Calculated properties

Ac2 S2 Te1 (space group P-3m1, #164) by DFT-r2SCAN → V/N 34 Å³ per atom
Br5 Cs2 Ir1 (space group P4/mmm, #123) by DFT-r2SCAN → V/N 38 Å³ per atom
Pt1 Sr2 Zn1 (space group R3m, #160) by PET-MAD-S 1.6 (machine-learned potential) → V/N 33 Å³ per atom
Fe3 Mn2 Pd3 (space group Pmmm, #47), -0.8% biaxial strain parallel to (001) by DFT-PBEsol (remark: not the ground state) → V/N 13 Å³ per atom
C4H12I2CuN20 (space group P4nc, #104) by SevenNet-l3i5+D3(BJ) (machine-learned potential) (remark: doubtful: it relaxed to a cell whose proportions differ from the given one's by over 8%) → V/N 12 Å³ per atom
Ca2 Nd1 O6 Ru1 (space group Fm-3m, #225) by SOGGA11 (remark: doubtful) → V/N 14 Å³ per atom
Ir3 Te2 (space group R32, #155) by DFT-PBEsol → V/N 20 Å³ per atom
Cu1 N2 Nb1 (space group R-3m, #166) by DFT-PBEsol → V/N 12 Å³ per atom
Ni5 Ta1 (space group F-43m, #216) by DFT-r2SCAN → V/N 12 Å³ per atom
bcc Sn (space group Im-3m) by DFT-r2SCAN → V/N 27 Å³ per atom; vs measured: Sn (I41/amd): volume 27.06 Å³/atom (298 K, diffraction)
rhombohedral Lu6MoO12 (space group R-3) by MACE-MPA-0+D3(BJ) (machine-learned potential) → V/N 13 Å³ per atom
Be4 Cs1 Sb3 (space group P4/mmm, #123) by DFT (LDA) → V/N 22 Å³ per atom
Nb2 S6 W1 (space group P-6m2, #187) by GFN1-xTB (tight binding) (remark: doubtful: it relaxed to a cell whose proportions differ from the given one's by over 8%) → V/N 17 Å³ per atom
AgAl4 (space group R-3m), -3.6% uniaxial strain along [1-100] by DFT-HSE06 → V/N 16 Å³ per atom
Hf7 Mo1 (space group P4/mmm, #123) by DFT-r2SCAN → V/N 21 Å³ per atom
Al4 V1 (space group Im-3m, #229) by DFT-PBEsol → V/N 20 Å³ per atom
As4 Mo1 Nb2 W1 (space group Pmm2, #25) by PET-OMAD-S (machine-learned potential) → V/N 16 Å³ per atom
As2 Ga3 P1 (space group I-4m2, #119) by GFN1-xTB (tight binding) → V/N 23 Å³ per atom
R-Nb2O5 (space group C2/m), +1.5% biaxial strain in the (100) plane by DFT-HSE06 → V/N 14 Å³ per atom; vs measured: unstrained Nb2O5 (C2/m): volume 14.64 Å³/atom (diffraction)
As1 Ca4 Cs4 P1 Sb2 (space group Aem2, #39), pressure: 3 GPa by DFT-PBEsol → V/N 34 Å³ per atom
Bi2 Pb1 Sr1 (space group P4/mmm, #123) by TM → V/N 31 Å³ per atom
Ge10 H16 O5 (space group P1, #1), pressure: 2 GPa by rVV10 → V/N 13 Å³ per atom
Ga2 Se4 Te1 (space group I4/m, #87) by PET-MAD-S 1.6 (machine-learned potential) → V/N 27 Å³ per atom
MoNiCu5 (space group Cm) by DFT-r2SCAN → V/N 12 Å³ per atom